First-principles data

PET-OMat-S+D3(BJ) (machine-learned potential) gives GaAl2As3 in P3m1 (+2.4% biaxial strain in the (0001) plane) a strain energy per atom of 12.68 meV/atom and a half-trace of the in-plane stress tensor (compression negative) of 3.553 GPa.

PBEsol predicts that Cu2ZrS3 in Cc has a conduction-band effective mass of 0.76 m_0.

PBEsol gives Hg1 S1 Se1 Zn1 in P2/m an average DOS within approximately ±0.2 eV of the Fermi level of 0.289 states/eV per atom, a polycrystalline shear modulus in the Voigt-Reuss-Hill approximation of 30.64 GPa, an E_Hill of 81.77 GPa, an isotropic Poisson ratio (VRH) of 0.334, a longitudinal sound speed in the polycrystalline material of 3.915 km s⁻¹ and a shear sound speed (polycrystalline) of 1.954 km s⁻¹.

LDA predicts that SnGeSe4 in P-42c (remark: doubtful: it relaxed to a cell whose proportions differ from the given one's by over 8%) has an onset of the high-absorption region (α ≥ 10/μm) of 1.776 eV, a reflectivity at 589 nm of 37.72 %, an optical constant n at 589 nm of 3.933, an optical extinction coefficient at a wavelength of 589 nm of 0.962, an optical constant n at 193 nm of 1.641 and an optical extinction coefficient at a wavelength of 193 nm of 1.987.

WC gives C4 Si1 Ta2 W1 in P3m1 an average DOS within approximately ±0.2 eV of the Fermi level of 0.485 states/eV per atom.

PET-OMAD-S (machine-learned potential) gives As3 Ga2 K2 in P2_1/c (+0.75% uniaxial deformation along [100]) a cell volume per atom of 25.9 Å3/atom. Experimentally, unstrained As3 Ga2 K2 (P21/c) has a volume of 25.95 Å³/atom (diffraction).

PET-OMat-S (machine-learned potential) predicts that Mn1 Na1 O2 in P-1 has a cell volume per atom of 11.3 Å3/atom. In the lab, Mn1 Na1 O2 (C2/m) shows a volume of 10.70 Å³/atom (diffraction).

LDA gives ordered Sc0.5Ga0.5N in P3m1 a cell volume per atom of 12.5 Å3/atom.

r2SCAN predicts that Au2 Hg2 Pb3 Sb4 in P-3m1 (lattice fixed to that of Ca3Au2Hg2Sb4) (remark: doubtful: the average over energy may be far from the value at the Fermi level itself, and can even change the other way) has an average DOS within approximately ±0.4 eV of the Fermi level of 0.298 states/eV per atom.

SevenNet-l3i5 (machine-learned potential) predicts that Cd1 Co6 Mn5 in Cmmm has a bulk modulus B_0 of 110 GPa.

r2SCAN predicts that Cr1 N1 Ru2 Zn1 in P4/mmm (remark: without LO-TO splitting) has a highest phonon wavenumber at q = 0 (without LO–TO splitting) of 545 cm^-1.

HSE03 predicts that Co2 Cr1 Ga1 O6 in R3 (+1.6% biaxial strain in (0001), no Poisson relaxation) has a magnetization M of 0.30 μB/atom.

PBEsol predicts that ordered Mo0.5W0.5Ge2 in Cmmm has a cell volume per atom of 14.9 Å3/atom.

MS2 gives As3 Mg2 Rb1 Zn2 in P-4m2 (remark: doubtful: it includes the strain energy of another functional's geometry) a formation enthalpy of -0.49 eV per atom.

r2SCAN gives Gd1 O4 V1 in I4_1/amd (uniaxially strained by -2.4% along [001], zero transverse strain) a largest single-site spin moment (m_max) of 6.749 Bohr magnetons, a strain energy per atom of 8.738 meV/atom and a stress along the uniaxial loading direction (positive for tension) of -8.246 GPa.

TASK predicts that Cs1 Er1 O2 in R-3m has a largest single-site spin moment (m_max) of 2.831 Bohr magnetons.